MACE-MPA-0 (machine-learned potential) predicts that MgLa2SiO6 (C2/m) (remark: without LO-TO splitting) has a top optical phonon of 705 cm⁻¹.

GGA-PBEsol predicts that Sc2CuAl3 (R-3m) (remark: without LO-TO splitting) has a top optical phonon of 452 cm⁻¹.

r²SCAN gives Al3Ni2 (Immm) (+2% biaxial strain in the (100) plane) (remark: without LO-TO splitting) a top optical phonon of 345 cm⁻¹.

PET-OMAD-S (machine-learned potential) gives In2Ga5N4As3 (Cm) (remark: without LO-TO splitting) a top optical phonon of 584 cm⁻¹.

r²SCAN predicts that Sc2Ag3 (I4/mmm) (remark: without LO-TO splitting) has a top optical phonon of 223 cm⁻¹.

rVV10 predicts that ZrTi2SnS8 (P2/m) (+0.75% (001) biaxial strain) (remark: without LO-TO splitting) has a top optical phonon of 346 cm⁻¹.

MACE-MPA-0 (machine-learned potential) predicts that Mg2BN2Cl (C2/c) (same cell size and shape as Mg2BN2Br) (remark: without LO-TO splitting) has a top optical phonon of 1667 cm⁻¹.

PET-OMAD-S (machine-learned potential) predicts that TiWGe (P-62m) (remark: without LO-TO splitting) has a top optical phonon of 316 cm⁻¹.

PBE0-1/3 gives ZrGe2C3 (Imm2) (remark: without LO-TO splitting) a top optical phonon of 749 cm⁻¹.

GGA-PBEsol predicts that Hf2RuN3 (Immm) (remark: without LO-TO splitting) has a top optical phonon of 613 cm⁻¹.

SOGGA gives ordered HgGe0.5Si0.5As2 (I-4) (ε_[001] = -2%, uniaxial) (remark: without LO-TO splitting) a top optical phonon of 373 cm⁻¹.

HSE predicts that chalcopyrite CuAlS2 (I-42d) (+3% biaxial strain in the (110) plane) (remark: without LO-TO splitting) has a top optical phonon of 425 cm⁻¹. Experimentally, unstrained CuAlS2 (I-42d) has a highest zone-centre phonon of 446 cm⁻¹ (single crystal, 300 K, Raman scattering).